Calculated properties

Formula & Symmetry & Method & Average volume per atom [Å^3/atom] & lab value \\
\hline
Cr2ReO6 & P42/mnm & r2SCAN+U & 10.3 & volume 10.22 Å³/atom (diffraction) \\
Ga2SnO4 & Ama2 & r²SCAN & 14.9 & - \\
Cu2CdGeTe3Se & Cm & r2SCAN+rVV10 & 26.8 & - \\
defect chalcopyrite mercury gallium telluride & - & r2SCAN+rVV10 & 31.8 & - \\
MnScO3 & P21/c & r2SCAN+U & 10.5 & - \\
BiTeO4 & Cc & r²SCAN & 14.0 & - \\
AgBSe2 & I-42d & r²SCAN & 19.1 & - \\
tantalum(V) oxide & C2/m & r²SCAN & 13.8 & Ta2O5 (Pmmm): volume 12.73 Å³/atom (diffraction) \\
Ga4TeSe3 & P63mc & r2SCAN+rVV10 & 25.9 & - \\
magnesium telluride & P42/mnm & r2SCAN+rVV10 & 34.8 & MgTe (P63mc): volume 32.42 Å³/atom (diffraction) \\
Ba4TiRu3O12 & R-3m & r²SCAN & 13.5 & - \\
Y2CH2 & P-3m1 & r²SCAN & 14.0 & volume 13.88 Å³/atom (diffraction) \\
AgInTeS & I212121 & r2SCAN+rVV10 & 28.4 & - \\
PtSnS4 & P2/m & r2SCAN+rVV10 & 20.9 & - \\
Zr2N & P42/mnm & r²SCAN & 16.1 & - \\
NiPdAu2O4 & C2/m & r2SCAN+U & 12.5 & - \\
tungsten dinitride & Fd-3m & r²SCAN & 25.6 & WN2 (R-3m): volume 13.18 Å³/atom (diffraction) \\
BiPtSe & P213 & r²SCAN & 22.9 & - \\
Ag3NiF7 & C2/m & r2SCAN+U & 13.4 & - \\
strontium phosphinate & C2/c & r2SCAN+rVV10 & 12.0 & volume 12.49 Å³/atom (293 K, diffraction) \\
Rb2CuBr2Cl2 & Cmce & r2SCAN+rVV10 & 29.4 & volume 30.52 Å³/atom (diffraction) \\
diyttrium tricarbonate & I213 & r²SCAN & 13.6 & - \\
Ca2Ag3AsO6 & C2/m & r²SCAN & 14.5 & - \\
AgCd2InS4 & I-42m & r2SCAN+rVV10 & 24.6 & - \\